Simulation summary

When BPd (space group #63) is calculated with DFT-HSE06 (remark: without LO-TO splitting), the ω_max(Γ) is 870 cm^-1.
In the lab, BaZr0.5Sn0.5O3 (alloy, Pm-3m) shows a band gap of 4.2 eV (UV-vis diffuse reflectance at room temperature). We ran DFT-r2SCAN on Ba2ZrSnO6 (space group Fm-3m) and found that its calculated minimum direct band gap is 4.836 eV.